Computed values

Formula & Symmetry & expt. & Functional & ΔHf [eV/atom] \\
\hline
Pu2Ni2Sn & P4/mbm & - & r2SCAN+rVV10 & -0.39 \\
Mn6AlGe & P4/mmm & - & r2SCAN+rVV10 & -0.20 \\
SrPtGe2 & Immm, orthorhombic & - & r²SCAN & -0.76 \\
CaGd4O7 & P-1, triclinic & - & HSE & -3.42 \\
AcTiGe3 & P63/mmc & - & r²SCAN & -0.73 \\
Sc2Ir6B & Fm-3m, cubic & - & r²SCAN & -0.82 \\
Ca4MgAl2Si3O14 & P1, triclinic & - & r²SCAN & -3.27 \\
Ca6MoO8 & Fm-3m, cubic & - & r2SCAN+U+rVV10 & -3.07 \\
ZnZrF6 (zinc hexafluorozirconate) & R-3, rhombohedral & - & r²SCAN & -3.50 \\
BeGeAsP & Cc, monoclinic & - & r²SCAN & -0.29 \\
In24CrSi23O72 & C2, monoclinic & - & r²SCAN & -2.35 \\
Li2C2O4 (lithium oxalate) & P2_1/c, monoclinic & formation enthalpy = -1375 kJ/mol (powder, 298.15 K, solution calorimetry) & r2SCAN+rVV10 & -1.74 \\
BaAg2O2 & I4_1/amd, tetragonal & - & HSEsol & -1.17 \\
thortveitite-type yttrium disilicate & - & - & HSE & -3.38 \\
Pd4S (tetrapalladium sulfide) & P-42_1c, tetragonal & formation enthalpy = -16.5 kcal/mol (298 K) & r²SCAN & -0.22 \\
S8O (octasulfur monoxide) & Pca2_1, orthorhombic & - & r2SCAN+D4 & -0.13 \\
ScTiSb & P4/nmm, tetragonal & - & r²SCAN & -0.81 \\
Ag40Au15Al & P1, triclinic & - & r²SCAN & -0.05 \\
Y2Zn7Al & P-4m2, tetragonal & - & r²SCAN & -0.39 \\
Er3CuAl3Si2 & P-62m, hexagonal & - & DFT-LDA & -0.69 \\
AlMoO3 & P2_1/m, monoclinic & - & r2SCAN+U & -2.57 \\
TiNbSbO6 & Pna2_1, orthorhombic & - & r²SCAN & -2.60 \\
Ca7GeRu16O48 & Cm, monoclinic & - & r²SCAN & -1.58 \\
In2Te & Fmmm, orthorhombic & In2Te (phase not stated): formation enthalpy = -19 kcal/mol (298 K) & r²SCAN & -0.22 \\